Calculated properties

As<sub>2</sub>CdCl<sub>2</sub>Zn<sub>3</sub> in No. 26 by r2SCAN+rVV10 → magnetization M 0.00 μB per atom
Ga<sub>2</sub>HfO<sub>12</sub>Sr<sub>4</sub>W in No. 83, (211)-oriented surface by r²SCAN → surface energy per unit area 1.34 J m⁻²
O<sub>2</sub>Ti in No. 64, (001)-oriented surface by r²SCAN → ionisation energy I at the semilocal level 7.29 eV, semilocal EA 4.79 eV; vs observed: O2Ti (P42/mnm): ionisation energy = 7.36 eV (single crystal, (001) face, photoelectron spectroscopy); O2Ti (phase not stated): electron affinity = 3.9 eV
CuGa<sub>2</sub>LiS<sub>6</sub>Si<sub>6</sub>Zn<sub>2</sub> in No. 12 by r2SCAN+rVV10 → shear modulus 37 GPa, elastic modulus (E) 96 GPa
Sr6Rh in Pnma by r2SCAN+D3 (remark: the magnetic order is undecided) → magnetization M 0.07 μB per atom
CsHf<sub>4</sub>N<sub>5</sub> in No. 166 by HSE06 → computed band gap 0.00 eV
AlCa<sub>16</sub>O<sub>64</sub>Y<sub>31</sub> in No. 166 by r²SCAN → mean atomic volume 15.6 Å3/atom
BCsKRbS<sub>5</sub>Sn in No. 2 by r2SCAN+rVV10 → Wulff-shape surface energy Σγ_hkl A<sub>hkl</sub>/ΣA_hkl 0.24 J m⁻², Wulff area fraction of the main facet family 34 %, Wulff shape flatness 1.3, degree of elongation of the equilibrium particle shape 1.1, sphericity of the equilibrium crystal shape 0.87, E<sub>f</sub> of a 5 nm nanoparticle -1.019 eV/atom